## Ti3SrBa2O9 [Cmmm]
GGA-PBE results
unit-cell parameter a: 5.649 Å
length of lattice vector b: 16.93 Å
lattice constant c: 3.991 Å
crystal density: 5.654 g/cm^3
⟨d_NN⟩: 2.154 Å
shortest Ba–neighbor distance in the first coordination shell: 2.821 Å

## δ′-dititanium nitride [I4_1/amd], +2% biaxial strain in the (001) plane, other dimensions held
GGA-PBEsol results
mean density of states in a window of roughly ±0.2 eV centred on E_F: 0.450 states/eV per atom
E_strained − E_unstrained: 15.23 meV/atom
average in-plane stress (tensile positive): 9.544 GPa

## TiHfLaKO6 [Pmm2], +2.4% biaxial strain in the (100) plane, other dimensions held
GGA-PBEsol results
average in-plane stress (tensile positive): 7.093 GPa

## CdZnSeTe [Pmm2], +1% biaxial strain in the (001) plane
PET-MAD-S 1.6 (machine-learned potential) results
volume: 28.8 Å3/atom

## TiZr3O8 [C222], -0.75% biaxial strain in the (100) plane
GGA-PBEsol results
volume: 13.4 Å3/atom

## niningerite (magnesium sulphide), -1.5% biaxial strain in the (001) plane
MACE-MPA-0 (machine-learned potential) results
volume: 17.4 Å3/atom
experiment: unstrained MgS (Fm-3m): volume = 17.61 Å³/atom (diffraction)

## Hf2PbBaO6 [P4/mmm], -1.6% biaxial strain in the (001) plane
GGA-PBEsol results
electron band mass: 0.63 mₑ

## half-Heusler BiCoZr, +1.5% biaxial strain in the (110) plane
GGA-PBE results
volume: 20.4 Å3/atom

## TiLaO2Se [P4/mmm]
MACE-MPA-0 (machine-learned potential) results
G_VRH: 38.62 GPa
Young's modulus (Voigt–Reuss–Hill average): 105.8 GPa
C11: 248.1 GPa
C12: 164.2 GPa
C13: 48.52 GPa
C33: 228.2 GPa

## Al4Ni3Pt [R3]
PET-OMat-S (machine-learned potential) results
G_VRH: 80.77 GPa
Young's modulus (Voigt–Reuss–Hill average): 207.5 GPa
C11: 260.6 GPa
C12: 104.9 GPa
C13: 111.0 GPa
C33: 268.6 GPa

## AlIn3O6 [R3], -1.2% biaxial strain in the (0001) plane
GGA-PBE results
calculated lowest direct bandgap: 1.750 eV

## SnGe2C3 [Imm2]
rVV10 results
remark: doubtful: it includes the strain energy of another functional's geometry
formation enthalpy: 0.56 eV atom⁻¹

## Al3As2Sb [P3m1]
r²SCAN results
C33: 138.9 GPa
C44: 34.95 GPa
Voigt-Reuss-Hill Poisson ratio ν_VRH: 0.249
theoretical Vickers hardness (H_v, empirical model): 6.006 GPa
polycrystalline longitudinal sound velocity: 5.519 km s⁻¹
S-wave velocity of the polycrystalline material: 3.193 km s⁻¹

## SnSi6Ge7 [C2], -0.5% biaxial strain in the (100) plane
GFN1-xTB (tight binding) results
E_strained − E_unstrained: 0.452 meV/atom
average in-plane stress (tensile positive): -0.610 GPa

## Ti2LuNaO6 [Amm2]
GGA-PBE results
remark: without LO-TO splitting
highest phonon wavenumber at q = 0 (without LO–TO splitting): 771 cm⁻¹

## Co7Y4Ge6 [Im-3m]
GGA-PBE results
volume: 15.8 Å3/atom

## Au2Zr [I4/mmm]
GGA-PBEsol results
crystal density: 14.72 g/cm^3
⟨d_NN⟩: 2.883 Å
unit-cell parameter a: 3.541 Å
lattice constant c: 8.727 Å
average of the 10 shortest interatomic distances from the Zr site: 2.902 Å
experiment: a = 3.53 Å (MoSi2 type)

## AlGa2P3 [I-4m2], -0.8% biaxial strain in the (001) plane
HSE06@PBE results
calculated bandgap: 2.26 eV

## MoVH [Cm]
GGA-PBEsol results
crystal density: 7.982 g/cm^3
⟨d_NN⟩: 1.778 Å
unit-cell parameter a: 4.435 Å
length of lattice vector b: 3.118 Å
lattice constant c: 4.451 Å
cell angle beta (conventional cell): 90.37 deg

## FeW3 [R-3m]
GGA-PBEsol results
net magnetization: 0.55 μB per atom

## GeSiO4 [P2_12_12], +2.4% biaxial strain in the (100) plane
GGA-PBEsol results
unit-cell parameter a: 4.122 Å
length of lattice vector b: 4.757 Å
lattice constant c: 5.330 Å
crystal density: 5.234 g/cm^3
⟨d_NN⟩: 1.825 Å
shortest O–neighbor distance in the first coordination shell: 1.797 Å

## LaYSc2O6 [P-3m1], -1.5% biaxial strain in the (0001) plane
r²SCAN results
lattice strain Δd/d_0 of the (0001) planes: 1.523 %

## SnSiSe4 [C2], +1% biaxial strain in the (001) plane
MACE-MPA-0 (machine-learned potential) results
volume: 33.7 Å3/atom

## MoSSe [P-3m1]
GFN1-xTB (tight binding) results
remark: doubtful: it relaxed to a cell whose proportions differ from the given one's by over 8%
volume: 19.0 Å3/atom

## Zn3Hg2O5 [R3m]
SevenNet-l3i5 (machine-learned potential) results
remark: without LO-TO splitting
highest phonon wavenumber at q = 0 (without LO–TO splitting): 539 cm⁻¹

## Cu3Pd3Ge2 [R-3m], at 4 GPa
PET-OMAD-S (machine-learned potential) results
volume: 13.1 Å3/atom

## MoNb [Cmmm]
MACE-MPA-0 (machine-learned potential) results
remark: without LO-TO splitting
highest phonon wavenumber at q = 0 (without LO–TO splitting): 225 cm⁻¹

## Na4SnO3 [Cc], -2.4% biaxial strain in the (100) plane, other dimensions held
MACE-MPA-0+D3(BJ) (machine-learned potential) results
E_strained − E_unstrained: 5.736 meV/atom
average in-plane stress (tensile positive): -2.473 GPa

## SnHgCaSe3 [P-6], on the lattice of CaHgGeSe3
TASK results
harmonic mean of the directional hole effective masses: 0.836 mₑ

## RbNaNiF4 [I4mm]
SevenNet-0 (machine-learned potential) results
remark: without LO-TO splitting
highest phonon wavenumber at q = 0 (without LO–TO splitting): 403 cm⁻¹

## rock-salt rubidium chloride [Fm-3m]
GGA-PBEsol results
volume: 35.0 Å3/atom
experiment: volume = 35.63 Å³/atom (diffraction)

## ZrSnO3 [R3m], -0.5% biaxial strain in the (0001) plane
r²SCAN results
wavenumber of the lowest-lying optical phonon at the Brillouin zone centre (negative if imaginary): 151.2 cm⁻¹
one-third of the trace of the high-frequency dielectric tensor: 5.322
static refractive index n(0) averaged over directions: 2.307
Δn (n_e − n_o): -0.105